Calculated properties

Ge5SSe2Te2 in R3m
functional: LAK
remark: doubtful: it includes the strain energy of another functional's geometry
energy of formation: 0.0 eV per atom

H2Cl3 in Fdd2
functional: r²SCAN+D3(BJ)
volume: 18 Å³ per atom

Al₃CuNiPdZr₃ in P6̄, No. 174
functional: PBEsol
volume: 16 Å³ per atom

CuF₆Sn in P1̄, No. 2, uniaxial strain ε = -4.5% along [010]
functional: PBEsol
volume: 13 Å³ per atom
experiment: unstrained CuF6Sn (P-1): volume = 13.44 Å³/atom (diffraction)

Al₄CdN₄Te in R3m, No. 160
functional: PBEsol
volume: 14 Å³ per atom

As₂Ca₂Sr in P3̄m1, No. 164
functional: optB88-vdW
remark: without LO-TO splitting
top optical phonon: 214 cm⁻¹

Ag₂BaTe₂ in P3̄m1, No. 164
functional: WC
volume: 30 Å³ per atom

Cu₇Ge in Fm3̄m, No. 225
functional: HSE06
Poisson's ratio (Hill average): 0.315
longitudinal speed of sound in a polycrystal: 4.787 km/s
transverse speed of sound in a polycrystal: 2.487 km/s
elastic Debye temperature: 358.8 K

CaSe₈Sr₃ in P2, No. 3, under uniaxial strain of +2.4% in the [001] direction, other dimensions fixed
functional: HSE06
lowest optical phonon at the zone centre (negative if imaginary): 50.14 cm⁻¹

CHf₂N₄ in P3̄m1, No. 164
functional: SCAN
mean electron mass: 0.90 electron masses

S₂TeZn₃ in I4̄m2, No. 119, uniaxial strain ε = -0.5% along [001]
functional: Stillinger-Weber (force field)
volume: 23 Å³ per atom

L12 TiAl3 in Pm-3m
functional: r2SCAN
remark: without LO-TO splitting
top optical phonon: 362 cm⁻¹

Al₃ReRh₂ in P4/mmm, No. 123
functional: PBEsol+SOC
density of states within about 0.4 eV of the Fermi level: 0.516 states/eV per atom

O₂Pd in P6₃mc, No. 186
functional: M06-SX
computed band gap: 3.1 eV

BrCl₂I₆Sc₃ in Cm, No. 8
functional: HSE06+D3(BJ)
energy of formation: -1.7 eV per atom

BaBi₂Mn₂ in I4/mmm, No. 139, under 0.5 GPa
functional: HSE06
computed band gap: 0.7 eV